Within r²SCAN, the W_Mo defect (site 1 of 4) in tetragonal Ta-Mo compound TaMo₃ (#123) (substituted fraction x = 1/24) is found to have a cell length a of 3.180 Å, a lattice parameter c of 12.79 Å, a mean dopant-site bond length (CN = 8) of 2.771 Å and a per-atom volume change ΔV/V0 of 0.066 %.

Within HSE06, orthorhombic Ca₄Ta₄SO₁₃ (#25) (middle pair) is found to have a cell length a of 7.392 Å, a b of 7.656 Å, a lattice parameter c of 10.51 Å and a closest separation of the S atom pair of 3.704 Å.

Within r²SCAN, As substituting for N in MgHf3N (Cmcm) (16.7% As) is found to have a cell length a of 3.358 Å, a b of 11.77 Å, a lattice parameter c of 9.364 Å, a mean dopant-site bond length (CN = 6) of 2.538 Å and a per-atom volume change ΔV/V0 of 4.256 %.

Within r²SCAN, Pt3Cu2Al3 (P4mm) is found to have a cell length a of 3.942 Å and a lattice parameter c of 7.351 Å.

The Au_Ir defect in orthorhombic Mg-Ir-Zn compound MgIrZn (#74) (25% Au doping) was studied in r²SCAN, where its cell length a equals 4.953 Å, its b equals 5.549 Å, its lattice parameter c equals 6.990 Å, its mean dopant-site bond length (CN = 12) equals 2.840 Å and its per-atom volume change ΔV/V0 equals 2.370 %.

HfZr2TiN2 (Amm2) was studied in PBEsol, where its cell length a equals 3.197 Å, its b equals 7.618 Å, its lattice parameter c equals 7.215 Å, its volumetric mass density equals 8.255 g/cm³, its average nearest-neighbor distance equals 2.165 Å and its shortest interatomic distance equals 2.101 Å.

Within r²SCAN, the Pd_V defect in cubic Y₂V₂O₇ (yttrium vanadium oxide) (#227) (substituted fraction x = 1/8) is found to have a cell length a of 10.01 Å, a mean dopant-site bond length (CN = 6) of 2.012 Å and a per-atom volume change ΔV/V0 of 0.544 %.

Within HSE06, Cl substituting for Br (site 2 of 2) in ScTl2InBr6 (R3) (1 in 18) is found to have a cell length a of 7.996 Å, a lattice parameter c of 20.24 Å, an avg. dopant–NN distance of 2.479 Å and a per-atom volume change ΔV/V0 of -0.778 %.

tetragonal V-Co compound V₂Co (#140) was studied in r²SCAN, where its cell length a equals 5.629 Å, its lattice parameter c equals 4.701 Å, its volumetric mass density equals 7.171 g/cm³, its average nearest-neighbor distance equals 2.402 Å and its mean nearest-neighbour (NN) distance of vanadium for a coordination number of 15 equals 2.769 Å.

Within r²SCAN, TiSi2 (P3212) is found to have a cell length a of 4.708 Å and a lattice parameter c of 6.557 Å.

Within r²SCAN, Cs2BaSn2S4 (C2/m) is found to have a cell length a of 18.48 Å, a b of 4.196 Å and a lattice parameter c of 8.908 Å.

The Sb_Nb defect (site 1 of 2) in trigonal Nb₃S₄ (niobium sulfide) (#164) (substituted fraction x = 1/12) was studied in r²SCAN+D3(BJ), where its cell length a equals 3.312 Å, its lattice parameter c equals 12.82 Å, its mean dopant-site bond length (CN = 6) equals 2.700 Å and its per-atom volume change ΔV/V0 equals 2.849 %.

The In_Ge defect in rhombohedral CoTl₂GeO₆ (#146) (substituted fraction x = 1/4) was studied in r²SCAN, where its cell length a equals 5.427 Å, its lattice parameter c equals 13.75 Å, its mean dopant-site bond length (CN = 6) equals 2.149 Å and its per-atom volume change ΔV/V0 equals 2.804 %.

Within HSE06, rhombohedral sodium metathioborate (#167) is found to have a cell length a of 15.17 Å and a lattice parameter c of 7.576 Å. In the lab, NaBS2 (R-3c) shows a = 15.118, c = 7.512 Å (diffraction).

orthorhombic Ti-V compound TiV₃ (#63) was studied in r²SCAN, where its cell length a equals 6.170 Å, its b equals 8.727 Å, its lattice parameter c equals 4.229 Å, its volumetric mass density equals 5.854 g/cm³, its average nearest-neighbor distance equals 2.562 Å and its shortest interatomic distance equals 2.528 Å.

The Sr_K defect (6-fold site) in monoclinic K₂NaBP₂ (#12) (substituted fraction x = 1/12) was studied in r²SCAN, where its cell length a equals 12.48 Å, its b equals 4.958 Å, its lattice parameter c equals 12.08 Å, its mean dopant-site bond length (CN = 6) equals 3.130 Å and its per-atom volume change ΔV/V0 equals -1.473 %.

The Ba_Sr defect in hexagonal Sr₂H₃NO₆ (#189) (substituted fraction x = 1/4) was studied in r²SCAN, where its cell length a equals 6.690 Å, its lattice parameter c equals 3.620 Å, its mean dopant-site bond length (CN = 15) equals 2.888 Å and its per-atom volume change ΔV/V0 equals 4.709 %.

Within r²SCAN, Ag substituting for Au in B11 TiAu (P4/nmm) (6.25% Ag) is found to have a cell length a of 3.319 Å, a lattice parameter c of 6.109 Å, a mean dopant-site bond length (CN = 14) of 2.988 Å and a per-atom volume change ΔV/V0 of -0.026 %.

Within PBEsol, Zr substituting for Sr (next to 12 Al, 1 Ca and 3 Sr) in Sr3CaAl8 (Cm) (1 in 9) is found to have a cell length a of 9.873 Å, a b of 5.693 Å, a lattice parameter c of 9.886 Å, a mean dopant-site bond length (CN = 16) of 3.303 Å and a per-atom volume change ΔV/V0 of -2.623 %.

Within r²SCAN, tetragonal In-Sn compound In₈Sn (#139) is found to have a cell length a of 9.693 Å, a lattice parameter c of 5.079 Å, a volumetric mass density of 7.219 g/cm³, an average nearest-neighbor distance of 3.225 Å and a shortest interatomic distance of 3.217 Å.

The Si_As defect (5-fold site) in tetragonal HfZrGe₂As₂ (#99) (substituted fraction x = 1/8) was studied in r²SCAN, where its cell length a equals 3.661 Å, its lattice parameter c equals 8.345 Å, its mean dopant-site bond length (CN = 5) equals 2.822 Å and its per-atom volume change ΔV/V0 equals -0.305 %.

The S_O defect (2-fold site) in orthorhombic ZnP₂O₄H₄ (#51) (substituted fraction x = 1/16) was studied in r²SCAN+D3(BJ), where its cell length a equals 6.392 Å, its b equals 5.359 Å, its lattice parameter c equals 7.732 Å, its avg. dopant–NN distance equals 1.982 Å and its per-atom volume change ΔV/V0 equals 7.098 %.

tetragonal Sc₄In₂O (scandium indium oxide) (#139) was studied in r²SCAN, where its cell length a equals 4.329 Å, its lattice parameter c equals 15.29 Å, its volumetric mass density equals 4.933 g/cm³, its average nearest-neighbor distance equals 2.495 Å and its shortest interatomic distance equals 2.164 Å.

TiPtS4 (P-3m1) was studied in r²SCAN+D3(BJ), where its cell length a equals 3.482 Å and its lattice parameter c equals 21.88 Å.